DFT results

DFT (LDA) predicts that LaZnP (Cmcm, #63) has a calculated band gap of 0.00 eV.
HISS gives CdSnSe2 (C2/m, #12) a calculated band gap of 0.00 eV.
DD-PBE0 predicts that rhombohedral BaTiO3 (R3m, #160) (+1.5% strain along the [11-20] axis, no transverse cell relaxation) has a calculated band gap of 3.87 eV. In the lab, BaTiO3 (perovskite) shows a band gap of 3.2 eV (approximate, undoped).
DFT-HSE06 predicts that Cs4TlI5 (I4, #79) has a calculated band gap of 4.40 eV.
WC predicts that ZnAs2 (I4122) has a calculated band gap of 0.26 eV. When ZnAs2 (monoclinic, P21/c) is measured, the band gap is 1.05 eV (exciton optical spectroscopy).
r²SCAN+D3(BJ)-ATM predicts that ScGaO3 (Pcca) has a calculated band gap of 4.37 eV.
PBEsol+D3(BJ) predicts that Al2AsSb (Pmn21) has a calculated band gap of 0.82 eV.
B1WC gives MgGeZn2O4 (Pmm2, #25) a calculated band gap of 2.66 eV.
DFT-HSE06 predicts that ordered Sn0.25Ge0.75 (P3m1, #156) (under uniaxial strain of -1% in the [11-20] direction) has a calculated band gap of 0.00 eV.
DFT-HSE06 gives CuAgGeS2Te (Cm, #8) a calculated band gap of 1.19 eV.
DFT-PBEsol predicts that Pb3Ge5 (Amm2, #38) (under biaxial strain of +2.25% in the (010) plane) has a calculated band gap of 0.00 eV.
DFT (LDA) predicts that ordered Ba0.5Sr0.5Sn2As2 (P2/m, #10) (lattice fixed to that of BaSrGe4As4) has a calculated band gap of 0.00 eV.
optB88-vdW predicts that Rb4PdPtH4 (Cmmm, #65) (lattice fixed to that of Cs4PdPtH4) has a calculated band gap of 1.00 eV.
rVV10 gives SnBi2Se2Te2 (R3m, #160) (under biaxial strain of -0.8% in the (0001) plane) a calculated band gap of 0.00 eV.
rev-vdW-DF2 predicts that YInSe3 (R3m, #160) has a calculated band gap of 0.70 eV.
DFT-HSE06 predicts that NaLiZnSeS (Cm, #8) has a calculated band gap of 2.47 eV.
BEEF-vdW gives RbCdIrI4Cl2 (C2, #5) a calculated band gap of 1.56 eV.
DFT-HSE06 gives Zr2AuAg (Pmmm, #47) (remark: doubtful: it relaxed to a cell whose proportions differ from the given one's by over 8%) a calculated band gap of 0.00 eV.
r²SCAN0 predicts that NaLaSeS (C2/m, #12) has a calculated band gap of 3.97 eV.
HISS+SOC predicts that AlAsSiSe (P3m1) (+2% uniaxial strain along [11-20]) has a calculated band gap of 1.74 eV.
DFT-HSE06 gives Lu5YO9 (P31m, #157) a calculated band gap of 5.58 eV.
DD-r²SCANH predicts that LiNbO3-type ZnTiO3 (R3c) has a calculated band gap of 4.96 eV. Experimentally, ZnTiO3 (R-3) has a band gap of 3.06 eV.
GW (G₀W₀@r²SCAN) gives SbOCl2Br (C2/m, #12) a calculated band gap of 3.11 eV.
SOGGA11-X predicts that Be3HgS3Se (R3m, #160) has a calculated band gap of 2.95 eV.